| Crystal | Symmetry | Case | Functional | Remark | Result | lab value |
|---|---|---|---|---|---|---|
| Mo$_6$GaAl | Pm-3, cubic | cadmium substituting for gallium (CdGa), substitution level 1/4 | PET-OMAD-S (machine-learned potential) | - | substitution energy 2.1 eV | - |
| HfZrS4 | P-3m1 | Se substituting for S (next to 3 Hf), 1 in 16 | r2SCAN+D3(BJ) | - | lattice constant a 3.655 Å; lattice constant c 11.76 Å; mean distance from the doped site to its 3 nearest neighbours 2.661 Å; change in volume per atom 0.954 % | - |
| ZnGeBr$_6$ | R3, rhombohedral | sheet, 1 ML | DFT-LDA | - | electron affinity 5.8 eV | - |
| TiVWN$_3$(010) slab | Amm2, orthorhombic | t$_{film}$ = 8.5 Å | DFT (PBE) | - | mean distance to the nearest neighbour 2.056 Å; distance between the film's outermost nuclei 7.037 Å; shortest distance between two atoms 1.939 Å | - |
| Pt$_2$LiAg$_3$H$_4$ | C2, monoclinic | - | PET-OMat-S (machine-learned potential) | doubtful: the cell and its end members may not have kept one structure | energy of mixing from PtAg2H2 and PtLi2H2 in the Immm structure 1.118 meV/atom | - |
| aluminum nitride (AlN) | F-43m, cubic | (110)-oriented surface, t$_{film}$ = 6.2 Å | r2SCAN meta-GGA | - | electron affinity 2.9 eV | AlN (wurtzite, P63mc): electron affinity 1.9 eV (298 K) |
| ReFe$_3$(10-10) slab | P6$_3$/mmc, hexagonal | t$_{film}$ = 8.7 Å | DFT-LDA | doubtful | work function 4.7 eV | - |
| NbSn2S4Se2 | P3m1 | neutral S-on-Se antisite (next to 3 Nb), 36-atom cell | optB88-vdW | - | density of states within about 0.4 eV of the Fermi level 0.263 states/eV per atom | - |
| Pt2SSe2Te | P3m1 | - | PBE+D3(BJ) | - | shear modulus (Hill average) 45.17 GPa; Young's modulus (Hill average) 112.7 GPa; elastic constant C11 189.0 GPa; elastic constant C12 62.61 GPa; elastic constant C13 45.48 GPa; elastic constant C33 71.23 GPa | - |
| rhombohedral antimony telluride | - | sheet, 2-layer-thick film | HSE06 hybrid DFT | - | electron affinity 4.3 eV | - |
| CaPbZrTiO$_6$ | Pm, monoclinic | - | MACE-MPA-0 (machine-learned potential) | doubtful: it relaxed to a cell whose proportions differ from the given one's by over 8% | shear modulus (Hill average) 29.77 GPa; Young's modulus (Hill average) 78.75 GPa; highest zone-centre vibration of the computed cell 756.0 cm⁻¹ | - |
| VS2 | P-3m1 | sheet, 1 layer | PBE+D3(BJ) | - | formation energy -0.9 eV/atom | - |
| B27 titanium monosilicide(100) slab | - | t$_{film}$ = 6.5 Å | DFT (PBE) | doubtful | density of states within about 0.2 eV of the Fermi level 0.577 states/eV per atom | - |
| FeSi-type osmium monosilicide(001) slab | P2$_1$3, cubic | t$_{film}$ = 7.1 Å | HSEsol | doubtful: the step to a band edge, which was taken from another method's bands, may not hold here | electron affinity 5.0 eV | - |
| IrCoNiSi$_6$(100) slab | Imm2, orthorhombic | t$_{film}$ = 7.6 Å | DFT (PBEsol) | - | work function 5.0 eV | - |
| cobalt (Co) | - | (0001) film, thickness ≈ 10 Å | DFT (PBE) | - | density of states within about 0.2 eV of the Fermi level 0.952 states/eV per atom; spin polarisation near the Fermi level -67.91 %; largest spin moment on one atom 1.669 μB | - |
| Co2NiSi6 | I4/mmm | - | DFT (PBE) | - | density of states within about 0.2 eV of the Fermi level 0.254 states/eV per atom | - |
| 3C-germanium carbide | - | phosphorus substituting for carbon (PC), substitution level 1/16 | DFT (PBEsol) | doubtful | net spin moment of the cell 0.080 μB; largest spin moment on one atom 0.008 μB | - |
| Zn2SSe | R3m | (11-20) surface, 4.0 Å film | HSE06@PBE | - | calculated smallest direct gap 3.648 eV | - |
| WFe$_2$B$_3$ | Amm2, orthorhombic | neutral boron monovacancy (VB) (site 2 of 4), 36-atom cell, chemical potentials of the pure elements | DFT (PBE) | - | formation energy 0.8 eV | - |
| yttrium oxide (Y$_2$O$_3$) | R-3c, rhombohedral | fluorine substituting for oxygen (FO), substitution level 1/18 | DFT-LDA | - | calculated widest gap near the Fermi level 4.176 eV; calculated gap between filled and empty levels 0.000 eV | undoped Y2O3 (bixbyite, Ia-3): band gap 5.5 eV |
| NaLiH$_2$ | P4/mmm, tetragonal | - | DFT (PBE) | - | density 1.169 g/cm³; mean distance to the nearest neighbour 2.241 Å; mean distance from Na to its 6 nearest neighbours 2.247 Å; mean distance from Li to its 6 nearest neighbours 2.247 Å | - |
| grattarolaite (Fe3PO7) | R3m | neutral O vacancy (3-fold site), 33-atom cell, from the pure elements | DFT (PBE) | not the ground state; doubtful | formation energy 2.5 eV | - |
| CoCu(11-20) slab | R-3m, rhombohedral | t$_{film}$ = 3.7 Å | PBE+rVV10L | - | calculated band gap 0.0 eV | - |
| gupeiite (triiron silicide) | - | - | DFT (PBE) | - | lattice constant a 5.602 Å; density 7.392 g/cm³; mean distance to the nearest neighbour 2.426 Å; shortest distance between two atoms 2.426 Å | a = 5.64 Å, density 7.182 g/cm³ (D0_3, X-ray) |
| TiTaRu$_2$(110) slab | P4/mmm, tetragonal | t$_{film}$ = 6.5 Å | r2SCAN meta-GGA | doubtful | density of states within about 0.2 eV of the Fermi level 0.713 states/eV per atom | - |
| rhombohedral chromium(III) chloride | R-3, rhombohedral | cobalt substituting for chromium (CoCr), substitution level 1/8 | DFT (PBE) | - | calculated widest gap near the Fermi level 1.230 eV; calculated gap between filled and empty levels 1.230 eV | undoped CrCl3 (R-3): optical gap 1.76 eV (single crystal, low-temperature absorbance) |
| LiAgCl$_2$ | P4/mmm, tetragonal | - | PET-OMAD-S (machine-learned potential) | - | formation energy -1.1 eV/atom | - |
| cubic cesium lead chloride | Pm-3m, cubic | - | rSCAN | - | calculated band gap 2.4 eV | - |
| CuGaSSe | P3m1, trigonal | - | DFT (PBEsol) | - | lattice constant a 3.867 Å; lattice constant c 6.321 Å; density 4.957 g/cm³; mean distance to the nearest neighbour 2.308 Å; shortest distance between two atoms 2.263 Å | - |
| LiCuZr$_4$Sb$_6$ | I-42m, tetragonal | - | DFT (PBE) | - | density of states within about 0.4 eV of the Fermi level 0.554 states/eV per atom | - |
| SrPbNb$_2$O$_6$ | Fm-3m, cubic | - | rSCAN | - | density of states within about 0.4 eV of the Fermi level 0.315 states/eV per atom | - |